First-principles data

BaSBr (Immm) by an estimate of Ce³⁺'s light (PBEsol ΔSCF and a learned potential's force constants, scaled to measurement) -> estimated energy of Ce³⁺'s 5d-4f emission 2.58 eV
GdK<sub>3</sub>F<sub>6</sub> (P2<sub>1</sub>/c) by an estimate of Ce³⁺'s light (PBEsol ΔSCF and a learned potential's force constants, scaled to measurement) -> estimated energy of Ce³⁺'s 5d-4f emission 3.92 eV
GdNa<sub>2</sub>Cl<sub>5</sub> (Pnma) by an estimate of Ce³⁺'s light (r²SCAN+U ΔSCF and a learned potential's force constants, scaled to measurement) -> estimated energy of Ce³⁺'s 5d-4f emission 3.58 eV
LiYSiO4 (P21/c) by an estimate of Ce³⁺'s light (PBEsol ΔSCF and a learned potential's force constants, scaled to measurement) -> estimated energy of Ce³⁺'s 5d-4f emission 3.44 eV